Q: What does r²SCAN give for LaMgAlS4 in I222?
A: The theoretical band gap is 2.88 eV.

Q: What does HSE06+D3 give for MgIn2Se4 in I-4?
A: The theoretical band gap is 2.34 eV.

Q: What does r2SCAN+rVV10 give for HgU2O7 in R-3m?
A: The theoretical band gap is 2.00 eV.

Task: estimate the HSE result for PdSeO4 in C2/c.
Answer: theoretical band gap 3.31 eV

Task: estimate the HSE result for K8(O2)(PO4)2 in C2/m.
Answer: theoretical band gap 4.31 eV

Task: estimate the HSE result for KPrTe2 in R-3m (remark: 4f levels left out).
Answer: theoretical band gap 1.86 eV

Q: What does HSE give for ThNI in P4/nmm?
A: The theoretical band gap is 3.65 eV.

Task: estimate the r2SCAN+rVV10 result for Rb2GeS3 in C2/m.
Answer: theoretical band gap 2.77 eV

Task: estimate the HSE result for Na4MgHgF8 in P2/m.
Answer: theoretical band gap 4.66 eV

Q: What does HSE give for K2Ac2Bi2O in I4/mmm?
A: The theoretical band gap is 0.24 eV.

Task: estimate the r2SCAN+rVV10 result for La2Sb in I4/mmm.
Answer: theoretical band gap 0.00 eV
Experiment gives it a band gap of 0 eV (a metal, no gap).

Q: What does vdW-DF3-opt2 give for Bi2HgTe4 in R-3m?
A: The theoretical band gap is 0.00 eV.

Task: estimate the HSE result for KVO3 in Pbcm.
Answer: theoretical band gap 4.66 eV
When KVO3 (Pbcm) is measured, the band gap is 3.1 eV (powder, 295 K, diffuse reflectance).

Task: estimate the r²SCAN result for Li3CuSiS4 in Pnma.
Answer: theoretical band gap 2.46 eV

Q: What does r²SCAN give for BaHF in Pnma?
A: The theoretical band gap is 4.33 eV.

Q: What does HSE give for AgBiTe2 in R-3m?
A: The theoretical band gap is 0.29 eV.
As measured, AgBiTe2 (rocksalt (B1), Fm-3m) has a band gap of 0.3 eV.

Task: estimate the r²SCAN result for CsPt2Au in P63/mmc.
Answer: theoretical band gap 0.00 eV

Task: estimate the r2SCAN+rVV10 result for GaZrCl in P4/nmm.
Answer: theoretical band gap 0.00 eV

Q: What does HSE give for Na3VO4 in Pmn21?
A: The theoretical band gap is 5.75 eV.

Task: estimate the HSE result for HfS3 in P21/m.
Answer: theoretical band gap 1.97 eV
Experiment gives HfS3 (P21/m) a band gap of 2.45 eV (monoclinic P2_1/m, single crystal, UV-VIS absorption).

Task: estimate the HSE result for TlAlO2 in C2221.
Answer: theoretical band gap 3.80 eV

Task: estimate the HSE result for CsBaSb in Pnma.
Answer: theoretical band gap 1.89 eV

Task: estimate the HSE result for BaPtBe in Cmce.
Answer: theoretical band gap 0.00 eV

Task: estimate the r2SCAN+rVV10 result for K3ScBr6 in R-3.
Answer: theoretical band gap 3.84 eV